Calculated properties

AuCu3-type YPt₃; revPBE; E_f: -0.98 eV per atom [experimental value: formation enthalpy -348 kJ/mol (give or take 0.021, by direct synthesis calorimetry)]
B2 RhGa (Pm-3m, no. 221); vdW-DF2; E_f: -0.44 eV per atom [experimental value: formation enthalpy -146 kJ/mol (give or take 0.024, by direct synthesis calorimetry)]
rock-salt LiCl; vdW-DF2; E_f: -2.13 eV per atom [experimental value: formation enthalpy -408.8 kJ/mol (cubic, 298 K)]
rock-salt EuTe (Fm-3m); revPBE+D3; E_f: -1.72 eV per atom [experimental value: formation enthalpy -2.021 eV/atom]
hexagonal TaB₂; BEEF-vdW; E_f: -0.65 eV per atom [experimental value: formation enthalpy -209.2 kJ/mol (hexagonal, 298 K)]
GdIr₂ (Fd-3m, no. 227); optB86b-vdW; E_f: -0.80 eV per atom [experimental value: formation enthalpy -210 kJ/mol (powder, direct synthesis calorimetry)]
Sr-åkermanite (Sr2MgSi2O7) (P-421m); r2SCAN+D3; E_f: -3.29 eV per atom [experimental value: formation enthalpy -921.74 kcal/mol (298 K)]
Sr₅Nb₄O₁₅ (P-3c1, no. 165); revPBE; E_f: -2.77 eV per atom